DFT results

compound, symmetry, system, measured, method, cell volume per atom [Å^3/atom]
KNa4Cl5, Immm, -, -, HSE06, 25
bismuth(III) arsenate, I41/amd, -, BiAsO4 (P21/c): volume 13.35 Å³/atom (diffraction), r²SCAN, 14
AgBr5ClCs2Ge, I4mm, -, -, PET-OMAD-S (machine-learned potential), 30
CoMnSnZr, F-43m, -, -, r²SCAN+rVV10, 15
VGe2, I4/mmm, -, -, PBEsol, 14
Li2MgSnTe4, I-4, -, -, WC, 33
ilmenite-type calcium tin oxide, -, under biaxial strain of -3% in the (0001) plane, unstrained CaSnO3 (R-3): volume 13.29 Å³/atom (diffraction), r²SCAN, 13
C3NbV5, P31m, -, -, HSE06, 11
MgMn5Te6, P3m1, -, -, PBEsol, 31
In5AsSb4, I-4, -, -, r²SCAN, 34
C6FI2N3O6, C2, at 1 GPa, -, PET-OMat-S+D3(BJ) (machine-learned potential), 14
Fe6AlSi, R-3m, -, -, PET-OMat-S (machine-learned potential), 11
sodium bismuth sulfide, R3m, -, -, PET-OMat-S (machine-learned potential), 25
LaNd2OSn, P4/mmm, under biaxial strain of +2% in the (001) plane, -, PBEsol, 24
Al6Ru2W, Fmmm, -, -, MS0, 14
C7H6Cl4N2O2, Cc, at 8 GPa, "C7H6Cl4N2O2 (Cc) at ambient pressure: volume 13.28 Å³/atom (295 K, diffraction)", r²SCAN+D3(BJ), 10
Hf2N4Zr3, P-3m1, under 6 GPa, -, PBEsol, 13
Cd3Fe2Y4, P2/m, "spin-polarized, FM", -, PBEsol, 22
ordered YAl0.5In0.5N2, Cmmm, -, -, PBEsol, 13
AgAlRu3W3, Pmm2, -, -, TM, 15
Ag3Ba2Ga4Pd, P-4m2, -, -, HSE12s, 24
Al2Cd2Se3Te2, P-3m1, -, -, rev-vdW-DF2, 28
CrPt6Y, P4/mmm, -, -, LDA, 15
NbWNi2Rh2, Imm2, -, -, r²SCAN, 14